Calculated properties

Compound, Space group, System, Functional, Remark, Result, observed
AuCoLi2O4, "Pm, #6", -, mBEEF, -, maximum local spin moment 1.599 μ_B, -
Ni3O6Pt, "R3, #146", +3% (0001) biaxial strain, MVS, -, maximum local spin moment 1.626 μ_B, -
rhombohedral lanthanum ferrite, "R-3c, #167", under uniaxial strain of -2% in the [0001] direction, HSE12, -, maximum local spin moment 4.232 μ_B, "unstrained LaFeO3 (orthorhombic perovskite, Pnma): ordered moment = 4.4 μB (for Fe, neutron diffraction)"
CsErS2, "R-3m, #166", -1.2% (0001) biaxial strain, LDA+U, -, maximum local spin moment 2.918 μ_B, -
BaCrF6, "R-3m, #166", "biaxially strained by +1% in the (0001) plane, cell otherwise fixed", r2SCAN, -, maximum local spin moment 1.784 μ_B; strain energy 1.301 meV/atom; mean in-plane stress σ∥ (positive = tensile) 1.356 GPa, -
BiMn2O6Y, "R3, #146", in the Mg2YBiO6 lattice, r2SCAN, -, maximum local spin moment 3.931 μ_B, -
Br2GdH, "P6_3/mmc, #194", in the ErHBr2 lattice, rVV10, -, maximum local spin moment 6.763 μ_B, -
C2CuN2S2, "P2_1/c, #14", -, r²SCAN+D3(BJ), -, maximum local spin moment 0.515 μ_B, "C2CuN2S2 (P-1): ordered moment = 0.3 μB (for Cu, at 1.4 K, by neutron diffraction, on a powder)"
CsLiMnTe2, "I-4m2, #119", -1.6% (001) biaxial strain, PBEsol, not the ground state, maximum local spin moment 4.322 μ_B; strain energy 2.148 meV/atom; mean in-plane stress σ∥ (positive = tensile) -0.706 GPa, -
MgNiO2, Pmmm, -3% uniaxial strain along [001], DD-RSH-CAM, -, maximum local spin moment 1.806 μ_B, -
BaMnO6W, "P312, #149", "uniaxial strain ∥ [11-20]: +2%, transverse dimensions constant", WC, -, maximum local spin moment 2.661 μ_B, -
Ba2F2OSe2V2, "I4/mmm, #139", -, HSE06, not the ground state, maximum local spin moment 2.382 μ_B, -